Computed values

Calculations on Hg2ZnS3 (space group I-4m2) with DFT (PBE) (remark: without LO-TO splitting) yield a maximum zone-center phonon frequency (no LO-TO splitting) of 273 1/cm. With PET-OMAD-S+D3(BJ) (machine-learned potential), we obtain for SnPtS4 (space group P-3m1, #164) (remark: doubtful: it relaxed to a cell whose proportions differ from the given one's by over 8%; without LO-TO splitting) a maximum zone-center phonon frequency (no LO-TO splitting) of 338 1/cm. Calculations on B2NSb (space group R3m, #160) with WC yield a calculated bandgap energy of 0.00 eV. Calculations on BaPd2P2 (space group I4/mmm, #139) (started as C2/m) with rev-vdW-DF2 yield a cell volume per atom of 19.7 A^3/atom. With rVV10, we obtain for GaAlB2Sb4 (space group Pmm2, #25) (remark: without LO-TO splitting) a maximum zone-center phonon frequency (no LO-TO splitting) of 636 1/cm. With DFT (PBE), we obtain for CuBiH4 (space group Cmmm, #65) (remark: doubtful) an a of 6.385 Å and a lattice parameter b of 7.161 Å. Calculations on InTe (space group C2/m, #12) with PBE+D3(BJ) yield a shortest Te–neighbor distance in the first coordination shell of 2.905 Å and a distance from tellurium to the furthest atom in its first coordination sphere of 2.929 Å. Measurements on FePd (P4/mmm) at ambient pressure find an ordered moment of 3.01 μB (for Fe, extrapolated from room temperature to 0 K, by neutron diffraction). Calculations on L10 FePd (at 10 GPa) with AM05 yield a DOS near EF (about ±0.2 eV) of 0.589 states/eV per atom, an average band velocity magnitude at EF of 4.813 10⁵ m/s, a spin polarisation near the Fermi level of -56.51 % and a highest spin moment of any atom of 2.797 μ_B. Calculations on GdGaAl2O6 (space group Cm, #8) with SevenNet-0+D3(BJ) (machine-learned potential) yield a heat of formation of -2.74 eV atom⁻¹. With SevenNet-0 (machine-learned potential), we obtain for GaAl3Se6 (space group Cm, #8) a Voigt–Reuss–Hill shear modulus of 22.41 GPa, a Hill Young's modulus EH of 58.93 GPa, a Poisson's ratio (Voigt–Reuss–Hill average) of 0.315, a longitudinal sound velocity vl (polycrystalline) of 4.278 km/s, a polycrystalline transverse sound velocity of 2.224 km/s and a ΘD (elastic) of 261.0 K. With mBJ, we obtain for CSiO4 (space group I41md, #109) a mh* (harmonic average over directions) of 2.646 m0. Calculations on In2Al3P2As3 (space group Cm, #8) with PET-OMAD-S (machine-learned potential) yield a cell volume per atom of 23.8 A^3/atom. Calculations on La2ZnGe3Si3 (space group Amm2, #38) with SevenNet-0 (machine-learned potential) yield a heat of formation of -0.39 eV atom⁻¹. With DFT-LDA, we obtain for Sr3HfTi2O9 (space group P4/mmm) (+1.6% biaxial strain in the (110) plane) a calculated bandgap energy of 1.66 eV. With PBEsol+U, we obtain for La2TiCoO6 (space group Fm-3m) (at 16 GPa) a magnetization M of 0.30 μ_B/atom. With PBE+U, we obtain for EuNi2Al3 (space group Cmcm, #63) a highest spin moment of any atom of 6.730 μ_B. Calculations on PbGe3 (space group P3m1, #156) with DFT (PBE) yield a cell volume per atom of 28.3 A^3/atom. With DFT (PBE), we obtain for a sheet of NiO8F2 a magnetization M of 0.18 μ_B/atom. When LiCl (rock-salt, Fm-3m) is measured, the band gap is 9.5 eV (approximate). Calculations on wurtzite LiCl with GW (G0W0@PBE) yield a calculated bandgap energy of 8.89 eV. Calculations on HfSn3O8 (space group Cmmm, #65) (at 4.5 GPa) with r2SCAN meta-GGA yield a calculated bandgap energy of 1.73 eV. With DFT (PBE), we obtain for YNiB4 (space group I4/mmm, #139) a highest spin moment of any atom of 0.000 μ_B. Calculations on PdNiSi2 (space group P21/m, #11) with DFT (PBEsol) yield an a of 7.897 Å, a lattice parameter b of 3.401 Å, a c lattice constant of 7.931 Å, a crystallographic density Dx of 6.927 g cm⁻³, an average nearest-neighbor distance ⟨dNN⟩ of 2.331 Å and a ∠(a, c) of the conventional cell of 95.11 degrees. Calculations on NaLi2F3 (space group I4/mmm, #139) with HSE06@PBE yield a calculated minimum direct band gap of 9.491 eV. With DFT (PBEsol), we obtain for an ultrathin sheet of WTe2 (+0.75% biaxial strain in its plane) a calculated bandgap energy of 0.00 eV.